Computed values

## trigonal Ge$_{2}$BiGaS$_{5}$ (#156), at p = 3 GPa
rev-vdW-DF2 results
cell length a: 3.752 angstrom
lattice parameter c: 14.79 angstrom
mass density: 5.379 g/cc
mean NN distance: 2.596 angstrom
minimum distance from S to its nearest neighbors: 2.416 angstrom
largest S–ligand distance in the first coordination shell: 2.951 angstrom

## SnSiO4 (P63), at 12 GPa
GGA-PBE results
cell length a: 4.890 angstrom
lattice parameter c: 9.182 angstrom
mass density: 3.682 g/cc
mean NN distance: 1.651 angstrom
mean distance between the tin site and the 4 closest atoms: 1.917 angstrom

## TaP (P-6m2), -1.2% biaxial strain in the (0001) plane
GGA-PBE results
cell length a: 3.281 angstrom
lattice parameter c: 3.365 angstrom
mass density: 11.22 g/cc
mean NN distance: 2.534 angstrom
minimum distance from P to its nearest neighbors: 2.534 angstrom
largest P–ligand distance in the first coordination shell: 2.534 angstrom
lab value: unstrained TaP (I41md): density 11.1 g/cm³

## trigonal NbHf$_{4}$ (#164), at p = 1 GPa
DFT-LDA results
cell length a: 3.128 angstrom
lattice parameter c: 23.76 angstrom
mass density: 13.31 g/cc
mean NN distance: 2.943 angstrom
minimum distance from Nb to its nearest neighbors: 2.674 angstrom
largest Nb–ligand distance in the first coordination shell: 3.128 angstrom

## 3R-copper indium oxide, +1.6% (10$\bar{1}$0) biaxial strain
GGA-PBE results
cell length a: 3.335 angstrom
lattice parameter c: 17.80 angstrom
mass density: 6.018 g/cc
mean NN distance: 1.956 angstrom
minimum distance from In to its nearest neighbors: 2.208 angstrom
largest In–ligand distance in the first coordination shell: 2.238 angstrom
lab value: unstrained CuInO2 (delafossite, R-3m): a = 3.292, c = 17.388 Å

## tetragonal erbium niobate (#119)
GGA-PBEsol results
cell length a: 3.993 angstrom
lattice parameter c: 10.83 angstrom
mass density: 6.236 g/cc
mean NN distance: 2.005 angstrom

## tetragonal NbScBa$_{2}$O$_{6}$ (#123), ε_[110] = +2%, uniaxial
r²SCAN results
cell length a: 4.147 angstrom
lattice parameter c: 8.268 angstrom
mass density: 5.939 g/cc
mean NN distance: 2.180 angstrom
minimum distance from Sc to its nearest neighbors: 2.074 angstrom
largest Sc–ligand distance in the first coordination shell: 2.201 angstrom

## orthorhombic CuAg$_{2}$Co (#25)
GGA-PBEsol results
cell length a: 2.661 angstrom
lattice parameter b: 4.436 angstrom
lattice parameter c: 4.726 angstrom
mass density: 10.07 g/cc
mean NN distance: 2.629 angstrom
minimum distance from Co to its nearest neighbors: 2.635 angstrom

## orthorhombic ordered Mg$_{0.6}$Zn$_{0.4}$S (#71), ε_[010] = -2%, uniaxial
GGA-PBEsol results
cell length a: 3.638 angstrom
lattice parameter b: 5.020 angstrom
lattice parameter c: 18.16 angstrom
mass density: 3.644 g/cc
mean NN distance: 2.510 angstrom
minimum distance from Mg to its nearest neighbors: 2.510 angstrom

## rhombohedral Zr$_{2}$Hf$_{2}$N$_{3}$ (#160), +0.8% (0001) biaxial strain
GGA-PBE results
cell length a: 3.246 angstrom
lattice parameter c: 31.79 angstrom
mass density: 9.984 g/cc
mean NN distance: 2.271 angstrom
minimum distance from Hf to its nearest neighbors: 2.246 angstrom
largest Hf–ligand distance in the first coordination shell: 2.304 angstrom

## LiTaO3 (R-3c), -1% uniaxial strain along [0001]
GGA-PBEsol results
cell length a: 5.199 angstrom
lattice parameter c: 13.53 angstrom
mass density: 7.423 g/cc
mean NN distance: 1.974 angstrom
minimum distance from Ta to its nearest neighbors: 1.979 angstrom
largest Ta–ligand distance in the first coordination shell: 1.979 angstrom
lab value: unstrained LiTaO3 (trigonal, R-3c): a = 5.22, c = 13.763 Å; unstrained LiTaO3 (trigonal, R3c): density 7.45 g/cm³ (single crystal, 298 K)

## orthorhombic Zn$_{2}$CdO$_{3}$ (#36)
GGA-PBE results
cell length a: 3.380 angstrom
lattice parameter b: 17.83 angstrom
lattice parameter c: 5.493 angstrom
mass density: 5.843 g/cc
mean NN distance: 2.034 angstrom
minimum distance from O to its nearest neighbors: 1.982 angstrom

## Hf2ZrTiS8 (P-42m), at 7.5 GPa
DFT-LDA results
cell length a: 5.967 angstrom
lattice parameter c: 6.013 angstrom
mass density: 5.836 g/cc
mean NN distance: 2.398 angstrom
minimum distance from Zr to its nearest neighbors: 2.514 angstrom
largest Zr–ligand distance in the first coordination shell: 2.689 angstrom

## wurtzite cadmium telluride, at p = 1.5 GPa
GGA-PBE results
cell length a: 4.611 angstrom
lattice parameter c: 7.569 angstrom
mass density: 5.720 g/cc
mean NN distance: 2.827 angstrom
minimum distance from Cd to its nearest neighbors: 2.827 angstrom
largest Cd–ligand distance in the first coordination shell: 2.832 angstrom
lab value: CdTe (P63mc) at ambient pressure: a = 4.57, c = 7.47 Å; CdTe (wurtzite, P63mc) at ambient pressure: density 5.9 g/cm³ (300 K)

## beta-iron monoboride, (010)-layered antiferromagnetic order
GGA-PBEsol results
cell length a: 5.336 angstrom
lattice parameter b: 2.948 angstrom
lattice parameter c: 3.965 angstrom
mass density: 7.097 g/cc
mean NN distance: 1.957 angstrom
lab value: FeB (Pnma): a = 5.505 Å (powder XRD, on the paper's own axes), density 6.75 g/cm³

## TaSi5C6 (P3m1)
GGA-PBE results
cell length a: 3.139 angstrom
lattice parameter c: 15.73 angstrom
mass density: 4.867 g/cc
mean NN distance: 1.920 angstrom
minimum distance from Si to its nearest neighbors: 1.898 angstrom
largest Si–ligand distance in the first coordination shell: 1.932 angstrom